Calculated properties

When ordered Sn0.5Ge0.5 in Pmna (+2% [010] uniaxial strain, lateral dimensions fixed) is calculated with r2SCAN meta-GGA (remark: without LO-TO splitting), the ω_max(Γ) is 258 cm⁻¹.
When MgAl4As4Se in R3m (at the lattice parameters of CdAl4As4Se) is calculated with DFT (PBEsol) (remark: without LO-TO splitting), the ω_max(Γ) is 374 cm⁻¹.
We ran DFT (PBEsol) on CaGa2P2O7 in R32 (at the lattice parameters of CaGa2As2O7) (remark: without LO-TO splitting) and found that its ω_max(Γ) is 990 cm⁻¹.
We ran MACE-MPA-0 (machine-learned potential) on ordered ZnI0.5Br1.5 in P-4m2 (remark: without LO-TO splitting) and found that its ω_max(Γ) is 128 cm⁻¹.
When L10 MnNi in P4/mmm is calculated with HISS (remark: without LO-TO splitting), the ω_max(Γ) is 261 cm⁻¹.
We ran r2SCAN meta-GGA on AlRhF6 in R-3 (+3% [1-100] uniaxial strain, lateral dimensions fixed) (remark: without LO-TO splitting) and found that its ω_max(Γ) is 657 cm⁻¹.
We ran MACE-MPA-0 (machine-learned potential) on Hf3TaP in Pm-3m (remark: without LO-TO splitting) and found that its ω_max(Γ) is 415 cm⁻¹.
When In5Sn in Cmmm is calculated with DFT (PBEsol) (remark: without LO-TO splitting), the ω_max(Γ) is 115 cm⁻¹.
We ran DFT (PBEsol) on Ba2HfSe4 in I4/mmm (remark: without LO-TO splitting) and found that its ω_max(Γ) is 244 cm⁻¹.
We ran PET-OMat-S (machine-learned potential) on Sc2InS in R-3m (remark: without LO-TO splitting) and found that its ω_max(Γ) is 342 cm⁻¹.
We ran r2SCAN meta-GGA on Ta2CuRuNi2Ga2 in C222 (at the lattice parameters of V2CuRuNi2Ga2) (remark: without LO-TO splitting) and found that its ω_max(Γ) is 304 cm⁻¹.
When Ba2TlNbO6 in Fm-3m is calculated with DFT (PBEsol) (remark: without LO-TO splitting), the ω_max(Γ) is 784 cm⁻¹.
We ran DFT-LDA on PdAuIn2 in Fm-3m (at the lattice parameters of PdNiIn2) (remark: without LO-TO splitting) and found that its ω_max(Γ) is 175 cm⁻¹.
When Au4AgSn3 in Pmm2 is calculated with PET-OMat-S (machine-learned potential) (remark: without LO-TO splitting), the ω_max(Γ) is 166 cm⁻¹.
When Hf2SnSe6 in P-3m1 (+0.5% biaxial strain in the (0001) plane) is calculated with rVV10 (remark: without LO-TO splitting), the ω_max(Γ) is 242 cm⁻¹.
When selenium in P3121 (+2.25% [11-20]/[0001] shear strain) is calculated with r2SCAN+D3(BJ) (remark: without LO-TO splitting), the ω_max(Γ) is 234 cm⁻¹. Experiment gives unstrained Se (P3221) a highest zone-centre phonon of 237 cm⁻¹ (Raman-active A1 mode).
We ran DFT (PBEsol) on Zn2Cd3S2Te3 in Imm2 (remark: without LO-TO splitting) and found that its ω_max(Γ) is 292 cm⁻¹.
We ran r2SCAN meta-GGA on Co2Pt8ZnCd in I4/mmm (at 5 gigapascals) (remark: without LO-TO splitting) and found that its ω_max(Γ) is 253 cm⁻¹.
We ran PET-MAD-S 1.6 (machine-learned potential) on SrRhZn in P4/nmm (remark: without LO-TO splitting) and found that its ω_max(Γ) is 198 cm⁻¹.
When Pt2CuGa2 in P-3m1 is calculated with PET-OMat-S (machine-learned potential) (remark: without LO-TO splitting), the ω_max(Γ) is 205 cm⁻¹.
When ZrCu2Cd in Fm-3m is calculated with PET-OMAD-S (machine-learned potential) (remark: without LO-TO splitting), the ω_max(Γ) is 202 cm⁻¹.
We ran r2SCAN meta-GGA on Mg2Cd3S2Se3 in R3m (remark: without LO-TO splitting) and found that its ω_max(Γ) is 362 cm⁻¹.
When CuAgZnSiS4 in I-4 is calculated with r2SCAN meta-GGA (remark: without LO-TO splitting), the ω_max(Γ) is 496 cm⁻¹.
We ran rVV10 on rhombohedral bismuth telluride in R-3m (remark: without LO-TO splitting) and found that its ω_max(Γ) is 133 cm⁻¹. In experiments on Bi2Te3 (R-3m), the highest zone-centre phonon is 134 cm⁻¹ (tetradymite, Raman spectroscopy).